MgGeO3 [Pbca], -0.75% biaxial strain in the (001) plane
functional: PBEsol
lowest optical phonon at the zone centre (negative if imaginary): 55.33 cm⁻¹

tetragonal Pb4MgSeTe4 [I4/mmm]
functional: SevenNet-l3i5 (machine-learned potential)
lowest optical phonon at the zone centre (negative if imaginary): -150.6 cm⁻¹

hexagonal W4AuGeC2 [P-6m2]
functional: HSE06
lowest optical phonon at the zone centre (negative if imaginary): 57.51 cm⁻¹

tetragonal Cd2SnMg2Se5 [I4mm]
functional: MACE-MPA-0 (machine-learned potential)
lowest optical phonon at the zone centre (negative if imaginary): 31.59 cm⁻¹

ReO3-type scandium trifluoride, -1% uniaxial strain along [110]
functional: PBEsol
lowest optical phonon at the zone centre (negative if imaginary): 119.2 cm⁻¹
mean electronic relative permittivity: 2.255
long-wavelength refractive index (mean over directions): 1.502
observed: unstrained ScF3 (Pm-3m): refractive index = 1.4 (single crystal, refractometry at 589 nm)

cubic TaW2Al [Fm-3m]
functional: BEEF-vdW
lowest optical phonon at the zone centre (negative if imaginary): 107.6 cm⁻¹

α-niobium(IV) oxide
functional: r2SCAN
lowest optical phonon at the zone centre (negative if imaginary): 72.17 cm⁻¹

trigonal cobalt(II) antimonate [P-31m]
functional: N12
lowest optical phonon at the zone centre (negative if imaginary): 116.1 cm⁻¹

HfZrW2Si2 [Amm2]
functional: MACE-MPA-0 (machine-learned potential)
lowest optical phonon at the zone centre (negative if imaginary): 44.35 cm⁻¹

triclinic C4H8N10S8 [P-1]
functional: r²SCAN+D3(BJ)
lowest optical phonon at the zone centre (negative if imaginary): 40.05 cm⁻¹

tetragonal MnRu2PdCo2 [P4mm]
functional: rVV10
remark: not the ground state
lowest optical phonon at the zone centre (negative if imaginary): 87.15 cm⁻¹

tetragonal Au3Cd4 [I4/mmm]
functional: PBEsol
lowest optical phonon at the zone centre (negative if imaginary): 42.14 cm⁻¹

C6H9AlF3NO [P21/c]
functional: rVV10
lowest optical phonon at the zone centre (negative if imaginary): 25.13 cm⁻¹

tetragonal KAu2PO4 [I-42m]
functional: MACE-MPA-0 (machine-learned potential)
lowest optical phonon at the zone centre (negative if imaginary): -65.59 cm⁻¹

Ru4Ir5 [I4/mmm]
functional: HSE06
lowest optical phonon at the zone centre (negative if imaginary): 130.1 cm⁻¹

SrPb3V2O8 [Amm2]
functional: SevenNet-0 (machine-learned potential)
remark: doubtful: it relaxed to a cell whose proportions differ from the given one's by over 8%
lowest optical phonon at the zone centre (negative if imaginary): -82.58 cm⁻¹